Simulation summary

Within WC, H substituting for O (next to 2 Fe) in Ba2FeTaO6 (P4/mmm) (16.7% H) (remark: doubtful) is found to have a cell spin magnetic moment of 3.688 μ_B and a maximum local spin moment of 3.023 μ_B.
Within MACE-MPA-0+D3(BJ) (machine-learned potential), Rb2KNaS6 (Cm) is found to have a compression modulus of 21 GPa.
Within PBEsol, GaAlP2 (Pmc21) is found to have an enthalpy of formation of -0.5 eV atom⁻¹.
A neutral W monovacancy (site 2 of 3) in trigonal WSiC2 (P3m1, No. 156) (cell size N_atoms = 48) was studied in r2SCAN+D3(BJ), where its mean density of states in a window of roughly ±0.4 eV centred on E_F equals 0.327 states/eV per atom.
Within vdW-DF-C09, a two-dimensional structure of rhombohedral SbVN2Cl2 (R3m, No. 160) (N = 2 layers) (remark: doubtful) is found to have a work function of 5.6 eV.
cubic RuNiCo6Si16 (Fm-3m, No. 225) was studied in MACE-MPA-0 (machine-learned potential), where its G_VRH equals 52.93 GPa, its Hill-averaged Young's modulus equals 144.6 GPa, its largest normal-mode wavenumber at the simulation cell's Brillouin-zone center equals 371.6 1/cm and its mixing energy relative to Co3NiSi8 and Co3RuSi8 in the Pm-3m structure equals 5.419 meV/atom.
Within rSCAN, a (010) slab of monoclinic ordered PbS0.8Se0.2 (C2/m, No. 12) (4.3-Å-thick slab) is found to have a calculated band gap E_g of 2.0 eV.
trigonal MnCdTe2 (P-3m1, No. 164) was studied in PBEsol (remark: not the ground state), where its magnetic moment equals 1.2 Bohr magnetons per atom.
A neutral Hf monovacancy in tetragonal NiCoHfSi2 (I-4m2, No. 119) (25-atom supercell, elemental reference states) was studied in PET-OMat-S (machine-learned potential), where its E_f equals 3.6 eV.
Within optB88-vdW, a two-dimensional structure of monoclinic SnTiSe4 (P2/m, No. 10) (1 ML) is found to have a work function of 5.9 eV.
monoclinic NiPdPt2Si4 (Pm, No. 6) was studied in PET-OMat-S (machine-learned potential), where its enthalpy of formation equals -0.6 eV atom⁻¹.
Neutral antisite Nb on the Co sublattice in cubic Co4NbTi (F-43m, No. 216) (24-atom supercell, elemental reference states) was studied in PET-OMat-S (machine-learned potential), where its E_f equals 1.0 eV.
A neutral Si vacancy in 2H-SiC (P63mc) (48-atom cell) was studied in HSE06+D3(BJ)-ATM, where its cell spin magnetic moment equals 2 μ_B and its maximum local spin moment equals 0.344 μ_B.
Bi substituting for Se in 1T-TiSe2 (P-3m1) (1 in 18) was studied in r2SCAN+D3(BJ), where its a-axis lattice constant equals 3.534 angstrom, its c equals 6.109 angstrom, its avg. dopant–NN distance (3 neighbors) equals 2.937 angstrom and its volume change per atom equals 1.005 %.
Janus SnSSe (P3m1, No. 156) was studied in rev-vdW-DF2, where its a-axis lattice constant equals 3.776 angstrom and its c equals 5.983 angstrom.
A (10-10) slab of wurtzite cadmium(II) selenide (14.9-Å-thick slab) was studied in HSE06, where its calculated band gap E_g equals 2.0 eV. Experimentally, bulk CdSe (P63mc) has a band gap of 1.8 eV (0 K).
Within r2SCAN+D3(BJ), a (11-20) slab of rhombohedral caesium hexafluoroantimonate (CsSbF6) (R-3, No. 148) (3.8-Å-thick slab) (remark: doubtful: it includes the strain energy of another functional's geometry) is found to have an E_surf of 0.2 J/m².
The (11-20) surface of Sn4GeSeTe4 (R3m) (4.3 Å film) was studied in PBEsol, where its E_surf equals 0.3 J/m².
Ni substituting for Ag in LiAgCl2 (I41/amd) (1 in 8) was studied in HSEsol (remark: doubtful), where its calculated max. energy gap near E_F equals 1.903 eV.
Within PET-OMat-S (machine-learned potential), Hf-site Mo in rhombohedral ZrHfCN (R3m, No. 160) (1 out of 7) is found to have an energy of substitution of 2.5 eV.
A two-dimensional structure of trigonal ScGe2SbSe5 (P3m1, No. 156) (N = 2 layers) was studied in rev-vdW-DF2 (remark: doubtful), where its work function equals 6.4 eV.
A two-dimensional structure of 2H-tungsten(IV) telluride (P6_3/mmc, No. 194) (N = 3 layers) was studied in vdW-DF-cx, where its calculated band gap E_g equals 0.9 eV. Measurements on WTe2 (1T' monolayer, Pmn21) find a band gap of 0.06 eV (monolayer, film, doped, ARPES).
Within PBE, a (10-10) film of LiAuSn (about 8 Å thick, with Mg for the outermost Sn) is found to have a work function of 4.0 eV.
A (111) thin film of cobalt metal (Co) (~8 Å thick, outermost Co replaced by Ru) was studied in PBE+rVV10L, where its mean density of states in a window of roughly ±0.2 eV centred on E_F equals 1.656 states/eV per atom, its near-E_F spin polarization equals -12.91 % and its maximum local spin moment equals 1.390 μ_B.
Within PET-OMat-S (machine-learned potential), cubic BeMnTi2 (Fm-3m, No. 225) is found to have a volume per atom of 13 Å³/atom.
GaAlSb2 (R3m) was studied in PET-OMat-S (machine-learned potential), where its volume per atom equals 30 Å³/atom.
A (100) slab of tetragonal Al2GaInN4 (I-4, No. 82) (6.9-Å-thick slab) was studied in PBE, where its ionization potential (IP) equals 4.8 eV.
Within PBEsol, neutral antisite C on the Ge sublattice in cubic GeC7 (P-43m, No. 215) (cell size N_atoms = 64) is found to have a calculated max. energy gap near E_F of 2.440 eV and a calculated electronic gap between occupied and empty levels of 2.440 eV.
Within PBEsol, the (110) surface of Ti (Fm-3m) (11.5 Å film) is found to have a mean density of states in a window of roughly ±0.2 eV centred on E_F of 1.573 states/eV per atom.
Within PBEsol, Mg substituting for Fe in La2FeAlO6 (R-3) (1 in 4) is found to have an energy of substitution of -3.6 eV.
O-site N (4-fold site) in rhombohedral Sn2CdMgO6 (R3, No. 146) (16.7% N-doped) was studied in HSE06@PBE (remark: doubtful), where its calculated max. energy gap near E_F equals 1.569 eV.
Within r2SCAN, a (111) slab of cuprite-type argentous oxide (Pn-3m, No. 224) (8.0-Å-thick slab) is found to have an E_surf of 0.7 J/m².